Measurements on Au1 In1 Pr1 (P-62m) find a volume of 23.93 Å³/atom (diffraction). Calculations on Au1 In1 Pr1 [P-62m] with r²SCAN yield a volume of 24.7 Å^3/atom.
Calculations on Mo6 Sr1 Te6 [P-6] with r²SCAN yield a volume of 27.0 Å^3/atom.
With r²SCAN, we obtain for As32 Be15 Si16 Ti1 [I-4] a volume of 19.2 Å^3/atom.
With PBEsol, we obtain for Cu4 Ge4 Zr3 [Immm] a volume of 15.4 Å^3/atom.